DFT results

## La₂TaSbO₈ (Cm, no. 8)
DFT (PBEsol) results
volume per atom: 13.5 Å³ per atom

## In₂GaAlSb₄ (indium gallium aluminum antimonide) (R3m, no. 160)
DFT-LDA results
remark: doubtful: it includes the strain energy of another functional's geometry
E_f: -0.09 eV/atom

## Co3NiSi8 (Cmmm), -1% uniaxial strain along [100]
GFN1-xTB (tight binding) results
E(ε) − E(0): 0.600 meV atom⁻¹
σ_uniaxial (tensile > 0): -1.043 GPa

## paraelectric LiNbO₃, at p = 8 GPa
DFT (PBE) results
conduction-band effective mass: 0.59 m0

## NiAs-type CrTe (P6₃/mmc, no. 194)
DFT (PBEsol) results
remark: not the ground state
magnetization M: 0.00 μB per atom
measured: saturation moment per atom 1.25 μB

## SrPbPI, two-dimensional crystal
DFT (PBEsol) results
remark: doubtful
VBM depth below vacuum: 6.08 eV

## TaSiC₂ (P3m1, no. 156)
RPBE results
density of states N(E) averaged over approximately E_F ± 0.4 eV: 0.309 states/eV per atom

## ordered Ga₀.₅Al₀.₅P (R3m, no. 160)
PET-OMat-S (machine-learned potential) results
volume per atom: 21.2 Å³ per atom

## Ca₂In₂O₅ (calcium indium oxide) (Ima2, no. 46), ε_biax = +1% in the (001) plane
PBE+D3 results
remark: doubtful: the differences between the cells may be largely numerical noise or rounding
hole conductivity effective mass (directional harmonic mean): 0.904 m0

## ordered Ta₀.₅Nb₀.₅N (P321, no. 150)
DFT (PBE) results
remark: doubtful: it includes the strain energy of another functional's geometry
E_f: -1.28 eV/atom

## zinc-blende CdS
PW91 results
remark: doubtful: it includes the strain energy of another functional's geometry
ΔE relative to the WZ phase: 1.24 meV atom⁻¹

## Fe4Co (Fmmm), +1% biaxial strain in the (001) plane
SevenNet-0 (machine-learned potential) results
remark: doubtful: it relaxed to a cell whose proportions differ from the given one's by over 8%
E(ε) − E(0): 1.787 meV atom⁻¹
average in-plane normal stress (+ tensile, − compressive): 2.334 GPa

## Au₂HfS₃ (gold hafnium sulfide) (Cc, no. 9)
SCAN results
theoretical lowest direct band-gap energy E_dir: 2.370 eV

## TaPtS2Se2 (P-3m1), on the lattice of VPtS2Se2
MS2 results
density of states N(E) averaged over approximately E_F ± 0.2 eV: 0.328 states/eV per atom

## In2Ga2Sb3P (R3m), +4.5% uniaxial strain along [11-20]
DFT (PBE) results
σ_uniaxial (tensile > 0): 2.328 GPa

## diamond (C)
GW (G0W0 from PBE) results
theoretical lowest direct band-gap energy E_dir: 7.337 eV
measured: smallest direct gap 7.06 eV (extrapolated to 0 K, by spectroscopic ellipsometry, on type IIa diamond, or 7.14 eV by another analysis of the spectra)